First-principles data

When tetragonal RuV2 (No. 139) is calculated with DFT (r2SCAN), the a is 2.960 Å and the c-axis length is 9.032 Å. When orthorhombic Ta2Ti2Zn (No. 69) is calculated with DFT (r2SCAN), the a is 3.584 Å, the unit-cell parameter b is 4.300 Å, the c-axis length is 21.94 Å, the volumetric mass density is 10.27 g/cm³, the mean nearest-neighbour (NN) spacing is 2.776 Å and the shortest nearest-neighbor distance is 2.761 Å. We ran DFT (r2SCAN) on triclinic Ga3Zn7 (No. 2) and found that its a is 3.826 Å, its unit-cell parameter b is 4.974 Å and its c-axis length is 8.558 Å. We ran DFT (r2SCAN) on platinum-site lutetium (Lu_Pt) in L10 CoPt (No. 123) (1/16 substitution) and found that its a is 2.708 Å, its c-axis length is 3.714 Å, its average nearest-neighbor distance at the 12-coordinate dopant site is 2.779 Å and its ΔV_atom/V_atom is 2.039 %. We ran r2SCAN+D3(BJ) on Sn5S9Se (P3m1) and found that its a is 3.676 Å and its c-axis length is 29.91 Å. We ran DFT (r2SCAN) on selenium-site sulfur (S_Se) in tetragonal ordered Mg0.5Cd0.5Se (No. 115) (1/16 substitution) and found that its a is 4.267 Å, its c-axis length is 5.994 Å, its average nearest-neighbor distance at the 4-coordinate dopant site is 2.518 Å and its ΔV_atom/V_atom is -0.851 %. We ran DFT (r2SCAN) on monoclinic MnO4Pd (No. 14) and found that its a is 5.430 Å, its unit-cell parameter b is 4.364 Å and its c-axis length is 5.412 Å. We ran hybrid DFT (HSE06) on BaCaTi2O6 (Pmm2) and found that its a is 3.879 Å, its unit-cell parameter b is 5.573 Å, its c-axis length is 5.638 Å, its volumetric mass density is 5.029 g/cm³, its mean nearest-neighbour (NN) spacing is 2.011 Å and its average distance from Ca to its 11 nearest neighbors is 2.735 Å. We ran DFT (PBEsol) on orthorhombic Li5N4Re (No. 59) and found that its a is 6.592 Å, its unit-cell parameter b is 6.682 Å, its c-axis length is 4.866 Å, its volumetric mass density is 4.291 g/cm³, its mean nearest-neighbour (NN) spacing is 1.937 Å and its shortest nearest-neighbor distance is 1.827 Å. In experiments on Li5N4Re (Pmmn), a = 6.726, b = 6.632, c = 4.896 Å (293 K, powder X-ray diffraction, on the paper's own axes). When chlorine-site iodine (I_Cl) in monoclinic Cl2F4Rb2W (No. 12) (1/8 substitution) is calculated with DFT (r2SCAN), the a is 12.42 Å, the unit-cell parameter b is 6.335 Å, the c-axis length is 5.102 Å, the average distance from the dopant site to its nearest neighbor is 2.745 Å and the ΔV_atom/V_atom is 4.137 %. We ran DFT (r2SCAN) on orthorhombic CuGe3Pd4Sr2 (No. 21) and found that its a is 6.181 Å, its unit-cell parameter b is 6.213 Å and its c-axis length is 10.12 Å. When Ga substituting for Si in Si4Sn3Ge (P-43m) (25% Ga) is calculated with DFT (r2SCAN), the a is 5.928 Å, the average nearest-neighbor distance at the 4-coordinate dopant site is 2.585 Å and the ΔV_atom/V_atom is 1.475 %. When hexagonal yttrium indium oxide (No. 185) is calculated with hybrid DFT (HSE06), the a is 6.279 Å and the c-axis length is 12.24 Å. As measured, YInO3 (P63cm) has a = 6.26, c = 12.249 Å (diffraction). We ran DFT (r2SCAN) on Ru substituting for Ta in Ta2VO6 (P42/mnm) (1 in 8) (remark: not the ground state) and found that its a is 4.733 Å, its c-axis length is 9.047 Å, its average nearest-neighbor distance at the 6-coordinate dopant site is 2.057 Å and its ΔV_atom/V_atom is -2.329 %. We ran DFT (PBEsol) on U2N2S (P-3m1) and found that its a is 3.741 Å and its c-axis length is 6.375 Å. In the lab, it shows a = 3.818, c = 6.61 Å (Ce2O2S type, neutron diffraction). We ran r2SCAN+D3(BJ) on tetragonal Ca2Cl2FH (No. 115) and found that its a is 3.832 Å, its c-axis length is 6.780 Å, its volumetric mass density is 2.854 g/cm³, its mean nearest-neighbour (NN) spacing is 2.519 Å and its average distance from Cl to its 8 nearest neighbors is 2.988 Å.